Computed values

With HSE06@PBE, we obtain for the (010) surface plane of yttrium niobate (YNbO₄) (space group #44) (9.9 Å slab) a calculated band gap of 5.20 eV. Measurements on bulk YNbO4 (C2/c) find a band gap of 4.4 eV (transmittance).
With r2SCAN, we obtain for Cr (space group Im-3m) a volume of 11.2 Å³/atom. In the lab, it shows a volume of 11.99 Å³/atom (diffraction).
With PBEsol, we obtain for a (100)-oriented GeSi₅ surface (space group #44) (H-terminated 7.7 Å slab) an ionization potential of 4.67 eV.
With SevenNet-0+D3(BJ) (machine-learned potential), we obtain for BiSbSe₂Te (space group #12) a bulk modulus of 44 GPa. When BiSbSe2Te (alloy, R-3m) is measured, the bulk modulus is 46.5 GPa (high-pressure X-ray diffraction).